According to SevenNet-l3i5 (machine-learned potential), Fe<sub>3</sub>Co<sub>10</sub>Pt (P3m1, No. 156) has an elastic constant C44 of 103.3 GPa.
According to r2SCAN, Co<sub>3</sub>Ni<sub>2</sub>Si<sub>10</sub> (C2/m, No. 12) (-2% uniaxial deformation along [100]) has a lattice constant a of 12.24 Å, a lattice constant b of 3.778 Å, a lattice constant c of 9.220 Å, a density of 5.100 g/cm³, a mean distance to the nearest neighbour of 2.277 Å and a shortest distance from Co to its first shell of neighbours of 2.268 Å.
According to HSE06, VHf<sub>2</sub>Se<sub>6</sub> (P-3m1, No. 164) has a largest spin moment on one atom of 1.432 μB.
At the PBEsol level, CSi3O8 (C2) (remark: doubtful) shows a hole mass (harmonic mean over directions) of 2.181 m_e.
At the PET-OMAD-S (machine-learned potential) level, GaAl<sub>2</sub>Sb<sub>2</sub>As (P3m1, No. 156) (+2% biaxial strain parallel to (10-10)) shows a volume of 27 Å³ per atom.
At the PBE0 level, ScInSn2Al2O8 (Pm) (at 3 GPa) shows a calculated band gap of 2.4 eV.
According to PBE+D3(BJ), Hf<sub>3</sub>SnS<sub>8</sub> (P2/m, No. 10) has a volume of 22 Å³ per atom.
According to optB88-vdW, Heusler TiCo2Mn (Fm-3m) has a bulk modulus of 171 GPa.
According to PBEsol, LiAlPCl (P63mc) has a density of states within about 0.2 eV of the Fermi level of 0.412 states/eV per atom.
At the PBE+D3(BJ) level, ordered SnS<sub>1.5</sub>Se<sub>0.5</sub> (Cm, No. 8) (Cm site ordering, fraction of unlike pairs = 38%) shows an energy of formation of -0.5 eV per atom.
According to PBE, Ta<sub>11</sub>V<sub>2</sub>Fe<sub>6</sub>Co<sub>7</sub> (R-3m, No. 166) has a lattice constant a of 4.868 Å and a lattice constant c of 52.92 Å.
According to PET-MAD-S 1.6 (machine-learned potential), Al<sub>6</sub>N<sub>5</sub>P (P3m1, No. 156) has a shear modulus (Hill average) of 90.89 GPa, a Young's modulus (Hill average) of 230.0 GPa, an elastic constant C11 of 274.9 GPa, an elastic constant C12 of 103.6 GPa, an elastic constant C13 of 97.25 GPa and an elastic constant C33 of 328.1 GPa.
At the PET-OMat-S (machine-learned potential) level, ordered Zr<sub>0.5</sub>Hf<sub>0.5</sub>Pb (Pmma, No. 51) shows an elastic Debye temperature of 169.1 K.
At the PBE level, Rb2Ge2Cl3I3 (Pmmm) shows a density of 3.681 g/cm³, a mean distance to the nearest neighbour of 2.963 Å, a lattice constant a of 5.225 Å, a lattice constant b of 5.773 Å, a lattice constant c of 12.01 Å and a mean distance from the Ge site to its 6 nearest neighbours of 2.834 Å.
Experimentally, Na2CO3 (C2/m) has a volume of 11.52 Å³/atom (diffraction). According to PET-MAD-S 1.6+D3(BJ) (machine-learned potential), monoclinic Na<sub>2</sub>CO<sub>3</sub> has a volume of 11 Å³ per atom.
According to PBE, Sr<sub>2</sub>Cu<sub>2</sub>SiGe (Pmm2, No. 25) has a density of states within about 0.2 eV of the Fermi level of 0.569 states/eV per atom.
Experiment gives unstrained Zr0.5Ti0.5O2 (alloy, Pbcn) a band gap of 3.65 eV (diffuse reflectance at room temperature). At the PBEsol level, ordered Zr<sub>0.5</sub>Ti<sub>0.5</sub>O<sub>2</sub> (Pc, No. 7) (biaxially strained by -3.6% in the (010) plane, cell otherwise fixed) shows a calculated band gap of 3.0 eV.
As measured, unstrained Ag2S (P21/c) has a volume of 18.95 Å³/atom (diffraction). According to PET-MAD-S 1.6 (machine-learned potential), Ag<sub>2</sub>S (Cmcm, No. 63) (-2.4% biaxial strain parallel to (001)) has a volume of 20 Å³ per atom.
At the PET-MAD-S 1.6+D3(BJ) (machine-learned potential) level, ordered Mg<sub>0.25</sub>Zn<sub>0.75</sub>S (P3m1, No. 156) (at the lattice parameters of CdZn<sub>3</sub>S<sub>4</sub>) shows an elastic constant C44 of 23.73 GPa.
According to r2SCAN, half-Heusler TiPtSn (F-43m) (+1.5% biaxial strain in the (001) plane) has a calculated band gap of 0.9 eV.
According to CHGNet 0.3.0 (machine-learned potential), MgIn (P-6m2) has a lowest optical phonon at the zone centre (negative if imaginary) of 60.16 cm⁻¹.
At the CHGNet 0.3.0 (machine-learned potential) level, CaAu<sub>5</sub> (F-43m, No. 216) (-1% biaxial strain parallel to (111)) shows a volume of 20 Å³ per atom.
According to LDA, TiTaN<sub>2</sub> (P-6m2, No. 187) (8 GPa) has a change in volume of -2.210 %.
At the vdW-DF-cx level, Ru<sub>2</sub>IrNiSi<sub>8</sub> (R3m, No. 160) (15 GPa) shows a density of states within about 0.4 eV of the Fermi level of 0.340 states/eV per atom.
According to GFN1-xTB (tight binding), ordered Ge<sub>0.1</sub>Si<sub>0.9</sub> (I-4m2, No. 119) (-1.6% uniaxial deformation along [100]) has a hole mass (harmonic mean over directions) of 0.288 m_e, an energy relative to the unstrained cell of 2.202 meV/atom and a uniaxial stress, positive in tension of -2.001 GPa.
According to PBEsol, ordered Ge<sub>1.5</sub>Si<sub>1.5</sub>N<sub>4</sub> (Pm, No. 6) has a lattice constant a of 7.855 Å, a lattice constant b of 3.006 Å, a lattice constant c of 7.858 Å, a density of 4.261 g/cm³, a mean distance to the nearest neighbour of 1.769 Å and a β of the conventional cell of 119.6 °.
According to PBEsol, PdSnSb2 (R3m) has a density of states within about 0.2 eV of the Fermi level of 0.403 states/eV per atom and a mean Fermi velocity of 7.102 10⁵ m/s.
At the r2SCAN level, BiIn<sub>2</sub>GaO<sub>6</sub> (R3, No. 146) shows an energy of formation of -1.7 eV per atom.
At the WC level, a sheet of ZrSSe (-1.6% biaxial strain in its plane) shows a hole mass (harmonic mean over directions) of 0.183 m_e, an energy relative to the unstrained cell of 6.412 meV/atom and a mean in-plane stress, positive in tension of -1.521 N/m.
At the rigid-ion Morse (force field) level, MgGeO<sub>3</sub> (R32, No. 155) shows a lowest optical phonon at the zone centre (negative if imaginary) of 188.4 cm⁻¹.
Experiment gives Rb2SiF6 (Fm-3m) a refractive index of 1.3534 (at 589 nm). At the PBE level, cubic Rb2SiF6 (Fm-3m) shows a lowest optical phonon at the zone centre (negative if imaginary) of 52.89 cm⁻¹, a mean electronic relative permittivity of 1.878, a long-wavelength refractive index (mean over directions) of 1.370 and a birefringence (extraordinary less ordinary index) of 0.000.
According to CHGNet 0.3.0 (machine-learned potential), YBaCuFeO<sub>5</sub> (P4mm, No. 99) (+1.2% biaxial strain parallel to (001)) has a volume of 14 Å³ per atom.